{"compound": "HfTi2", "space_group": "C2/m, #12", "method": "r2SCAN+D3(BJ)-ATM+SOC", "calculated Eg [eV]": 0.00}
{"compound": "CoNiTi2O6", "space_group": "R3, #146", "method": "r2SCAN", "remark": "not the ground state; doubtful", "reciprocal of the direction-averaged inverse hole effective mass [m0]": 7.440}
{"compound": "TiN", "space_group": "I4/mmm, #139", "system": "neutral N vacancy (V_N), biaxially strained by -4.5% in the (001) plane, cell of 32 atoms", "method": "PBEsol", "electronic density of states near the Fermi level (within about 0.4 eV) [states/eV per atom]": 0.368}
{"compound": "Si4GeC3", "space_group": "P-43m, #215", "system": "P incorporated on the C sublattice (P_C), 1/12 substitution", "method": "rSCAN", "remark": "doubtful: it includes the strain energy of another functional's geometry", "ΔE_sub [eV]": -0.69}
{"compound": "Si2N2O", "space_group": "Cmc21", "system": "neutral N vacancy, 30-atom cell", "method": "LAK", "calculated largest spacing between adjacent energy levels near the Fermi level [eV]": 1.820, "calculated HOMO-LUMO energy gap ΔEHL [eV]": 1.600}
{"compound": "(001)-oriented rutile-type SiO2 surface", "system": "4.0-Å-thick slab", "method": "PBE+D3(BJ)", "remark": "doubtful: it includes the strain energy of another functional's geometry", "surface energy σ [J/m²]": 3.23, "experimental value": "SiO2 (phase not stated): mean surface energy = 0.3 J/m²"}
{"compound": "(110)-oriented CoNiAl2 surface", "space_group": "P4/mmm, #123", "system": "7.9-Å-thick slab", "method": "PET-OMat-S (machine-learned potential)", "surface energy σ [J/m²]": 1.76}
{"compound": "CdZn3S4", "space_group": "P3m1, #156", "method": "HSE06@PBE", "calculated largest spacing between adjacent energy levels near the Fermi level [eV]": 2.510, "calculated HOMO-LUMO energy gap ΔEHL [eV]": 2.510, "experimental value": "Cd0.25Zn0.75S (alloy, P63mc): band gap = 3.2 eV (film, optical absorption)"}
{"compound": "(100)-oriented Zr4CAs4 surface", "space_group": "I4/mmm, #139", "system": "7.0-Å-thick slab", "method": "PBEsol", "average nearest-neighbor distance ⟨dNN⟩ [Å]": 2.454, "film thickness (nucleus to nucleus) [Å]": 5.241, "minimum interatomic distance [Å]": 2.084}
{"compound": "ScAlB2N4", "space_group": "Pm, #6", "system": "neutral Al vacancy (V_Al), 32-atom host supercell", "method": "PBE", "total spin moment ms of the cell [Bohr magnetons]": 1.03, "largest single-site spin moment (m_max) [Bohr magnetons]": 0.250}
{"compound": "LiAlO2", "space_group": "P3m1, #156", "method": "r2SCAN0", "calculated largest spacing between adjacent energy levels near the Fermi level [eV]": 4.895, "calculated HOMO-LUMO energy gap ΔEHL [eV]": 4.895}
{"compound": "Au", "space_group": "Fm-3m", "system": "Ag substituting for Au, 1 in 27", "method": "WC", "remark": "doubtful", "electronic density of states near the Fermi level (within about 0.4 eV) [states/eV per atom]": 0.343}
{"compound": "Sc5InN6", "space_group": "C2/m", "method": "PBE", "remark": "without LO-TO splitting", "ω_max(Γ) [cm⁻¹]": 605}
{"compound": "(010)-oriented Ni2GeSi surface", "space_group": "Pmc2_1, #26", "system": "17.2-Å-thick slab", "method": "PBEsol", "vacuum work function [eV]": 4.44}
{"compound": "(11-20)-oriented HgCdSTe surface", "space_group": "R3m, #160", "system": "8.7-Å-thick slab", "method": "PBEsol", "surface energy σ [J/m²]": 0.19}
{"compound": "InGa2PSb2", "space_group": "P3m1, #156", "method": "PBE", "length of lattice vector a [Å]": 4.329, "c lattice constant [Å]": 10.70, "calculated density [g/cc]": 5.058, "average nearest-neighbor distance ⟨dNN⟩ [Å]": 2.582, "minimum interatomic distance [Å]": 2.386}
{"compound": "chalcopyrite AgInSe2", "space_group": "I-42d", "system": "(110) surface, 10.9 Å film", "method": "PBE", "calculated minimum vertical band gap [eV]": 0.914, "experimental value": "bulk AgInSe2 (I-42d): band gap = 1.18 eV"}
{"compound": "CaMgF4", "space_group": "Cmmm", "system": "Sb substituting for Mg, 1 in 4", "method": "PBE+D3(BJ)", "calculated largest spacing between adjacent energy levels near the Fermi level [eV]": 2.558, "calculated HOMO-LUMO energy gap ΔEHL [eV]": 1.183}
{"compound": "6H-ZnS", "space_group": "P63mc", "method": "LDA", "calculated minimum vertical band gap [eV]": 2.076, "experimental value": "band gap = 3.84 eV (6H)"}
{"compound": "rock-salt TaC", "space_group": "Fm-3m", "system": "(001) surface, 9.0 Å film", "method": "optB88-vdW", "calculated Eg [eV]": 0.00}
{"compound": "(110)-oriented LiAg2Cd surface", "space_group": "Fm-3m, #225", "system": "9.4-Å-thick slab", "method": "PBE", "vacuum work function [eV]": 3.97}
{"compound": "InAl2P3", "space_group": "P3m1", "method": "HSE06", "calculated largest spacing between adjacent energy levels near the Fermi level [eV]": 2.012, "calculated HOMO-LUMO energy gap ΔEHL [eV]": 2.012}
{"compound": "(010)-oriented γ-AlH3 surface", "system": "3.7-Å-thick slab", "method": "PBE", "calculated minimum vertical band gap [eV]": 3.328, "experimental value": "bulk AlH3 (R-3c): optical gap = 3.72 eV (powder, UV-vis diffuse reflectance absorption edge)"}
{"compound": "Ir3Te4Se4", "space_group": "P-1, #2", "system": "neutral Se self-interstitial (Se_i), pure-element reservoirs, 33-atom supercell", "method": "r2SCAN", "remark": "doubtful: it includes the strain energy of another functional's geometry", "formation energy E_f [eV]": 3.61}
{"compound": "MnTiSb2", "space_group": "P-3m1, #164", "method": "PBE", "length of lattice vector a [Å]": 3.994, "c lattice constant [Å]": 6.153, "calculated density [g/cc]": 6.766, "average nearest-neighbor distance ⟨dNN⟩ [Å]": 2.750, "minimum interatomic distance [Å]": 2.727}
{"compound": "(010)-oriented BaSeO3 surface", "space_group": "P2_1/m, #11", "system": "11.3-Å-thick slab", "method": "PBEsol", "ionization potential [eV]": 6.14}
{"compound": "(001)-oriented pyrite-type RuO2 surface", "system": "4.8-Å-thick slab", "method": "RPBE", "remark": "doubtful: it includes the strain energy of another functional's geometry", "surface energy σ [J/m²]": 1.23}
{"compound": "CuTe", "system": "Cl incorporated on the Te sublattice (Cl_Te) in a sheet, 12.5% Cl doping", "method": "PBE", "electronic density of states near the Fermi level (within about 0.4 eV) [states/eV per atom]": 0.341}
{"compound": "(001)-oriented clinopyroxene MgGeO3 surface", "space_group": "C2/c, #15", "system": "7.7-Å-thick slab", "method": "PBE", "surface energy σ [J/m²]": 1.25}
{"compound": "(010)-oriented WMo4 surface", "space_group": "Fmmm, #69", "system": "6.7-Å-thick slab", "method": "PBE", "remark": "doubtful: it includes the strain energy of another functional's geometry", "surface energy σ [J/m²]": 3.04}
{"compound": "SnBiSbTe4", "space_group": "R3m", "system": "sheet, 1 layer", "method": "r2SCAN", "remark": "doubtful: it includes the strain energy of another functional's geometry", "heat of formation [eV atom⁻¹]": -0.21}
{"compound": "4H-SnS2", "system": "nanosheet, number of layers: 1", "method": "HSE06", "EA [eV]": 4.98, "experimental value": "SnS2 (P-3m1): electron affinity = 4.16 eV (single crystal, 300 K, slight surface contamination, possible band bending, XPS and IPES)"}